With DFT (r2SCAN), we obtain for orthorhombic WSbO4 (Pnc2, #30) (remark: doubtful: two programs disagree under PBEsol) a volume of 15.2 Å³/atom.
With DFT-PBEsol, we obtain for rhombohedral HgBe4S5 (R3m, #160) a volume of 16.0 Å³/atom.
Calculations on trigonal CuPt2B (P-3m1, #164) with DFT (LDA) yield a volume of 12.6 Å³/atom.
Calculations on In3GaAsSb3 (R3m) with DFT-PBEsol yield a volume of 31.5 Å³/atom.
With HISS, we obtain for orthorhombic Ru2W3Ta (Cmm2, #35) a volume of 15.3 Å³/atom.
With DFT (r2SCAN), we obtain for tetragonal Al5P4Sb (I-4, #82) (-4.5% biaxial strain in the (001) plane) a volume of 20.9 Å³/atom.
Calculations on tetragonal Pb4Sb2O (I4/mmm, #139) with DFT (r2SCAN) yield a volume of 28.5 Å³/atom.
With DFT-PBEsol, we obtain for monoclinic NiCoZr2 (P2_1/m, #11) a volume of 15.9 Å³/atom.
With PET-OMat-S (machine-learned potential), we obtain for Ag4SrSb2 (R-3m) a volume of 24.0 Å³/atom. In the lab, it shows a volume of 23.19 Å³/atom (295 K, diffraction).
With DFT-PBEsol, we obtain for orthorhombic Pb2SnSiO8 (Cmmm, #65) a volume of 11.9 Å³/atom.
Calculations on orthorhombic Ga2InN3 (Imm2, #44) (-1% biaxial strain in the (100) plane) with GAM yield a volume of 13.3 Å³/atom.
With PET-MAD-S 1.6 (machine-learned potential), we obtain for tetragonal WZnO4 (I4_1/a, #88) a volume of 11.2 Å³/atom. When WZnO4 (P2/c) is measured, the volume is 11.07 Å³/atom (293 K, diffraction).
Calculations on Cu2SiS3 (Cmc21) (-2% uniaxial strain along [100]) with SG4 yield a volume of 16.9 Å³/atom.
With DFT-PBEsol, we obtain for monoclinic TaZr3Si4 (Pm, #6) a volume of 16.6 Å³/atom.
With DFT (r2SCAN), we obtain for RbKI2O6 (Pm) a volume of 18.2 Å³/atom.
With DFT-PBEsol, we obtain for monoclinic Mo2Nb2CN3 (P2/m, #10) a volume of 10.2 Å³/atom.
With DFT-PBEsol, we obtain for monoclinic YNa2SbSe4 (P2/m, #10) a volume of 25.2 Å³/atom.
With MS1, we obtain for rhombohedral Al2In2As3Sb (R3m, #160) a volume of 27.3 Å³/atom.
With PET-OMat-S (machine-learned potential), we obtain for monoclinic CdCu2SiS2Te2 (C2, #5) a volume of 23.7 Å³/atom.
Calculations on monoclinic Ga3InAsSb3 (Cm, #8) (at 1.5 GPa) with PET-MAD-S 1.6 (machine-learned potential) yield a volume of 22.9 Å³/atom.
With DFT (r2SCAN), we obtain for BaCaS2 (R-3m) a volume of 27.9 Å³/atom.
Calculations on L10 CoPt (P4/mmm) with BEEF-vdW yield a volume of 13.7 Å³/atom. Experiment gives CoPt (P4/mmm) a volume of 13.34 Å³/atom (diffraction).
With PET-OMAD-S (machine-learned potential), we obtain for rhombohedral Sn4CuPd2 (R-3m, #166) (at 1 GPa) a volume of 20.2 Å³/atom.
With DFT-PBEsol, we obtain for hexagonal PtAu (P-6m2, #187) a volume of 19.7 Å³/atom.